Simulation summary

formula	space group	system	functional	remark	E_form [eV/atom]	experiment
strontium magnesium niobate	P-3m1, trigonal	-	r2SCAN+rVV10	-	-3.3	-
TiPtSi2	Pmn2_1, orthorhombic	-	DFT (LDA)	doubtful: it includes the strain energy of another functional's geometry	-0.6	-
Mg2SnSiN4	I-4	-	PET-OMat-S (machine-learned potential)	-	-0.8	-
MnPdGe	P-62m, hexagonal	-	DFT (LDA)	-	-0.2	-
Ga3BP4	R3m, rhombohedral	-	PET-OMAD-S (machine-learned potential)	-	-0.2	-
Cd4Se2STe	Amm2, orthorhombic	-	PET-OMat-S (machine-learned potential)	-	-0.6	-
In5GaSe6	-	two-dimensional (2D) nanosheet	AM05	-	-0.5	-
SbSeI	Pnma	-	DFT (LDA)	doubtful: it includes the strain energy of another functional's geometry	-0.5	formation enthalpy -77.31 kJ/mol (powder, 298 K, electromotive force)
LiPO2H2	C2/m, monoclinic	-	SevenNet-l3i5 (machine-learned potential)	doubtful: it includes the strain energy of another functional's geometry	-1.4	-
NaAgSc2Se4	P4/mmm, tetragonal	-	DFT (LDA)	-	-1.2	-
NbMoS4	Pmn2_1, orthorhombic	-	PET-MAD-S 1.6 (machine-learned potential)	-	-0.9	-
HfZrN2	P-6m2, hexagonal	-	SevenNet-l3i5 (machine-learned potential)	-	-1.7	-
Ge2SnN4	Cc, monoclinic	-	SevenNet-0 (machine-learned potential)	-	0.1	-
SrAg2Si2	I4/mmm, tetragonal	-	DFT-PBE	-	-0.3	-
Sn3GeSe8	P-3m1	sheet, 1 layer	PET-OMat-S+D3(BJ) (machine-learned potential)	-	-0.2	-
SnPbGeSiO8	Pmmm, orthorhombic	-	LAK	doubtful: it includes the strain energy of another functional's geometry	-1.7	-
cesium strontium chloride	Cmcm, orthorhombic	-	DFT-PBE	-	-2.4	-
Ru2CoAl3	Cmmm, orthorhombic	-	DFT (r2SCAN)	-	-0.7	-
Hf3ZrSe6S2	-	sheet	PET-OMat-S+D3(BJ) (machine-learned potential)	-	-1.3	-
Bi2SbAsSe3Te3	Pm	-	PBE+D3(BJ)	-	-0.2	-
AgAl	R-3m, rhombohedral	-	PET-MAD-S 1.6 (machine-learned potential)	-	0.0	-
AlB2-type LuB2	P6/mmm	-	DFT (r2SCAN)	-	-0.8	-
HfZrB4	Immm, orthorhombic	-	DFT-PBE	-	-1.0	-
CdZn4S5	R3m, rhombohedral	-	DFT (LDA)	-	-0.9	-
MoTaV2O8	Cm, monoclinic	-	DFT-PBE	-	-2.3	-
Sn2GeCSi8	Cm, monoclinic	-	DFT-PBEsol	-	0.3	-
w-aluminum nitride	-	-	PET-OMAD-S (machine-learned potential)	-	-1.5	formation enthalpy -1.63 eV/atom (298 K)
Ga2Al3As4Sb	R3m, rhombohedral	-	DFT-PBE	-	-0.4	-
TiTaSi4	F222, orthorhombic	-	DFT-PBE	-	-0.5	-
Mo2CrWB16	P-1	-	DFT-PBEsol	-	-0.2	-
Ba6SnSiO10	I-42m	-	DFT-PBEsol	-	-2.7	-
spinel cadmium indate	Fd-3m, cubic	-	DFT-PBE	-	-1.4	-